Calculated properties

crystal & space group & expt. & functional & remark & net magnetic moment [μB/atom] \\
\hline
cubic FePd & #227 & Fe0.5Pd0.5 (alloy, Fm-3m): saturation moment per atom 1.586 μB & r²SCAN & - & 1.70 \\
Zr2Co3Sb2 & P-4m2 & - & r²SCAN & - & 0.43 \\
tetragonal NaCuSe & #129 & - & r²SCAN+rVV10 & - & 0.00 \\
tetragonal Cr2Os3O10 & #136 & - & r²SCAN+U & - & 0.21 \\
rhombohedral Th2Fe17 & #166 & saturation moment per atom 1.6 μB (powder, 5 K, SQUID magnetometry up to 5.5 T) & r²SCAN & - & 2.23 \\
V14Se3S33 & P1 & - & r²SCAN+rVV10 & the magnetic order is undecided & 0.00 \\
monoclinic Ni3I2O12 & #3 & - & r²SCAN & - & 0.00 \\
rhombohedral ZrVI6 & #146 & - & r²SCAN+rVV10 & - & 0.38 \\
Li2ClF & R-3m & - & r²SCAN & - & 0.00 \\
tetragonal B2AsN & #122 & - & r²SCAN & - & 0.00 \\
rhombohedral CsVF3 & #166 & - & r²SCAN+rVV10 & - & 0.00 \\
rhombohedral Sr3LaCo2Fe2O12 & #146 & - & r²SCAN+U & - & 0.55 \\
tetragonal Tl2AlF5 & #123 & - & r²SCAN & - & 0.00 \\
monoclinic LiMg2AlTe4 & #7 & - & HSEsol & - & 0.00 \\
rhombohedral ZrNCl & #166 & - & r²SCAN+D3 & - & 0.00 \\
Sr2MnInO5 & Ima2 & - & r²SCAN+U & - & 0.00 \\
tetragonal ScCo4P2 & #136 & - & r²SCAN & - & 0.00 \\
orthorhombic Ag2SnSe3 & #44 & - & r²SCAN+rVV10 & - & 0.00 \\
trigonal Ga3Se2S & #156 & - & r²SCAN & - & 0.00 \\
TiVO3 & R3c & - & r²SCAN & - & 0.00 \\
hexagonal CaCo2Zn3 & #191 & - & r²SCAN & - & 0.00 \\
trigonal NaLi2F3 & #164 & - & r²SCAN & - & 0.00 \\
tetragonal Mn3Ni2PtAs3 & #119 & - & r²SCAN & - & 1.35 \\
monoclinic Li4BeB2N4 & #3 & - & r²SCAN & - & 0.00 \\
SrAl2S4 & I-4 & - & HSEsol & - & 0.00 \\
cubic TlF & #215 & - & r²SCAN+rVV10 & - & 0.00 \\
LuPtIn & F-43m & - & r²SCAN & - & 0.00 \\
SbB2O4F & P31 & - & r²SCANh & - & 0.00 \\
Cr2VO6 & P21 & - & r²SCAN+U & - & 0.56 \\
La2Au3Zn3Sb2 & P-4m2 & - & r²SCAN & - & 0.00 \\
monoclinic SrSiO2Se & #8 & - & r²SCAN+rVV10 & - & 0.00 \\
tetragonal ordered Cs0.75K0.25Pb & #118 & - & r²SCAN & - & 0.00 \\